{"formula": "Cs2NiGe2O6", "sg": "C2221", "xc": "PBE+U", "lattice constant a [Å]": 6.988, "lattice constant b [Å]": 10.29, "lattice constant c [Å]": 11.15}
{"formula": "ZnCl2", "case": "two-dimensional (2D) nanosheet", "xc": "GGA-PBEsol", "lattice constant a [Å]": 3.514, "mean distance to the nearest neighbour [Å]": 2.444, "height between the outermost atoms [Å]": 2.726, "shortest distance from Cl to its first shell of neighbours [Å]": 2.444, "longest distance from Cl to its first shell of neighbours [Å]": 2.444}
{"formula": "Al3InP2Sb2", "sg": "Cmm2", "xc": "r²SCAN", "lattice constant a [Å]": 8.325, "lattice constant b [Å]": 8.392, "lattice constant c [Å]": 5.935, "density [g/cm³]": 4.014, "mean distance to the nearest neighbour [Å]": 2.501}
{"formula": "Pb3GeO8", "sg": "P2", "case": "-4.5% biaxial strain in the (001) plane", "xc": "r²SCAN", "lattice constant a [Å]": 4.641, "lattice constant b [Å]": 5.584, "lattice constant c [Å]": 5.547, "density [g/cm³]": 9.508, "mean distance to the nearest neighbour [Å]": 1.976, "shortest distance from O to its first shell of neighbours [Å]": 1.853}
{"formula": "trigonal Ge2Bi2Te5", "case": "-2.4% biaxial strain in the (0001) plane", "xc": "r2SCAN+rVV10", "lattice constant a [Å]": 4.201, "lattice constant c [Å]": 17.89, "density [g/cm³]": 7.295, "mean distance to the nearest neighbour [Å]": 2.985, "shortest distance from Bi to its first shell of neighbours [Å]": 3.025, "longest distance from Bi to its first shell of neighbours [Å]": 3.251, "experiment": "unstrained Ge2Bi2Te5 (trigonal, P-3m1): a = 4.299, c = 17.335 Å (XRD), density 7.244 g/cm³ (from X-ray cell)"}
{"formula": "beta-Pt3Nb", "case": "at 15 GPa", "xc": "r²SCAN", "lattice constant a [Å]": 4.820, "lattice constant b [Å]": 5.483, "lattice constant c [Å]": 9.195, "density [g/cm³]": 18.86, "mean distance to the nearest neighbour [Å]": 2.720, "shortest distance from Nb to its first shell of neighbours [Å]": 2.700, "experiment": "Pt3Nb (P21/m): b = 5.537 Å (on the paper's own axes)"}
{"formula": "C10H6Cl2N2O4", "sg": "P-1", "xc": "HSE06+D3", "lattice constant a [Å]": 4.895, "lattice constant b [Å]": 5.850, "lattice constant c [Å]": 10.49, "density [g/cm³]": 1.662, "mean distance to the nearest neighbour [Å]": 1.209, "experiment": "a = 4.782, b = 5.826, c = 10.702 Å (single crystal, 150 K, single-crystal X-ray diffraction, on the paper's own axes)"}
{"formula": "CaNb2S6", "sg": "C2/m", "case": "-3% uniaxial strain along [100]", "xc": "HSE", "lattice constant a [Å]": 11.57, "lattice constant b [Å]": 4.638, "lattice constant c [Å]": 8.834, "density [g/cm³]": 3.200, "mean distance to the nearest neighbour [Å]": 2.351, "shortest distance from Nb to its first shell of neighbours [Å]": 2.242}
{"formula": "ilmenite-type SnCaO3", "xc": "r²SCAN", "lattice constant a [Å]": 5.515, "lattice constant c [Å]": 15.34, "density [g/cm³]": 5.099, "mean distance to the nearest neighbour [Å]": 2.107, "shortest distance from O to its first shell of neighbours [Å]": 2.059, "longest distance from O to its first shell of neighbours [Å]": 2.461, "experiment": "a = 5.487, c = 15.287 Å (diffraction); SnCaO3 (perovskite type, Pnma): density 5.572 g/cm³ (X-ray cell volume)"}
{"formula": "SiGe4", "sg": "R-3m", "case": "at 4.5 GPa", "xc": "HSE", "lattice constant a [Å]": 3.912, "lattice constant c [Å]": 47.86, "density [g/cm³]": 5.005, "mean distance to the nearest neighbour [Å]": 2.388, "shortest distance from Si to its first shell of neighbours [Å]": 2.368, "longest distance from Si to its first shell of neighbours [Å]": 2.368}
{"formula": "GaAlSe3", "sg": "Pmm2", "xc": "HSE", "lattice constant a [Å]": 3.858, "lattice constant b [Å]": 11.69, "lattice constant c [Å]": 5.666, "density [g/cm³]": 4.334, "mean distance to the nearest neighbour [Å]": 2.371}
{"formula": "Sn2NbSe2S4", "sg": "C2/m", "case": "-0.75% biaxial strain in the (001) plane", "xc": "r2SCAN+D3(BJ)", "lattice constant a [Å]": 13.51, "lattice constant b [Å]": 3.570, "lattice constant c [Å]": 8.876, "density [g/cm³]": 4.913, "mean distance to the nearest neighbour [Å]": 2.537, "shortest distance from S to its first shell of neighbours [Å]": 2.502}
{"formula": "Ba2Pd6GaAs", "sg": "R-3m", "case": "-0.5% uniaxial strain along [0001]", "xc": "r²SCAN", "lattice constant a [Å]": 6.678, "lattice constant c [Å]": 17.00, "density [g/cm³]": 8.027, "mean distance to the nearest neighbour [Å]": 2.620, "shortest distance from Ga to its first shell of neighbours [Å]": 2.502, "longest distance from Ga to its first shell of neighbours [Å]": 2.502}
{"formula": "orthorhombic SiS2", "sg": "Ibam", "case": "-1.5% biaxial strain in the (010) plane", "xc": "HSE06+D3", "lattice constant a [Å]": 5.480, "lattice constant b [Å]": 10.28, "lattice constant c [Å]": 5.451, "density [g/cm³]": 1.995, "mean distance to the nearest neighbour [Å]": 2.120, "shortest distance from Si to its first shell of neighbours [Å]": 2.120, "experiment": "SiS2 (Ibam): a = 5.564 Å (structure determination, on the paper's own axes); unstrained SiS2 (orthorhombic, Ibam): density 2.02 g/cm³"}
{"formula": "InHgPdPt", "sg": "Pmmm", "xc": "r²SCAN", "remark": "doubtful", "lattice constant a [Å]": 3.800, "lattice constant b [Å]": 4.279, "lattice constant c [Å]": 4.336, "longest distance from Pt to its first shell of neighbours [Å]": 3.046}
{"formula": "SrSn5Te6", "sg": "C2/m", "xc": "HSE", "lattice constant a [Å]": 7.873, "lattice constant b [Å]": 13.64, "lattice constant c [Å]": 7.870, "density [g/cm³]": 6.029, "mean distance to the nearest neighbour [Å]": 3.172, "β of the conventional cell [°]": 109.5}